| compound | symmetry | system | functional | remark | net spin moment [μB/atom] | experiment |
|---|---|---|---|---|---|---|
| Ba2FeTaO6 | P4/mmm, #123 | - | DFT-LDA | - | 0.32 | - |
| CaFeF4 | I4/mcm | +2.4% biaxial strain in the (001) plane, other dimensions held | DFT (PBEsol) | - | 0.67 | - |
| VWSe4 | - | atomically thin sheet | WC | doubtful | 0.00 | - |
| Mn2SeTe | P3m1, #156 | on the lattice of Zn2SeTe | HSE06 hybrid DFT | - | 2.50 | - |
| PtPdNi2 | R3m, #160 | on the lattice of FePdNi2 | DFT (PBEsol) | - | 0.45 | - |
| ReVS4 | P-3m1, #164 | - | r2SCAN meta-GGA | - | 0.20 | - |
| spinel ZnCr2S4 | Fd-3m | - | DFT (PBE) | - | 0.86 | saturation moment per atom = 0.8571 μB (single crystal, in a saturating field, 1.5 K, pulsed-field magnetisation) |
| CaCo11O16 | P-4m2, #115 | - | PBE+U | - | 0.11 | - |
| antiperovskite Fe3PdN | - | - | RPBE | - | 1.71 | - |
| CsNiSnO4 | P21, #4 | - | r2SCAN meta-GGA | - | 0.00 | - |
| Ge2VBiS5 | P3m1, #156 | - | DFT-LDA | - | 0.22 | - |
| FeCo2CSn | P4/mmm, #123 | +3.38% shear strain between [001] and [110] | DFT (PBEsol) | - | 0.44 | - |
| VS2 | - | atomically thin sheet | DFT (PBEsol) | doubtful: a reported test of magnetic order or of stability may not show what is said of it | 0.09 | - |
| T′-Pr2CuO4 | I4/mmm | -0.5% biaxial strain in the (001) plane | DFT (PBE) | - | 0.51 | - |
| K4CoBi2 | C2221, #20 | - | DFT (PBE) | - | 0.00 | - |
| ZrMnAu | C2/m, #12 | - | DFT (PBE) | - | 0.96 | - |
| Mo3FeN4 | P2/m, #10 | - | DFT (PBEsol) | - | 0.33 | - |
| CdCoCl4 | C2/m | - | rev-vdW-DF2 | - | 0.50 | - |
| VPtTe4 | P2/m, #10 | - | LDA (VWN) | - | 0.26 | - |
| β-Co | - | - | rSCAN | - | 1.85 | saturation moment per atom = 1.7 μB (fcc, bulk phase value) |
| Fe3GaC | Pm-3m, #221 | - | DFT (PBE) | - | 0.63 | - |
| Mn4ZnAlO8 | F-43m, #216 | - | r2SCAN meta-GGA | - | 1.21 | - |
| LaErPAs | R3m | +0.5% uniaxial strain along [0001] | DFT (PBE) | - | 0.71 | - |
| Fe3PtNi8 | Pmmm, #47 | - | r2SCAN meta-GGA | - | 1.32 | - |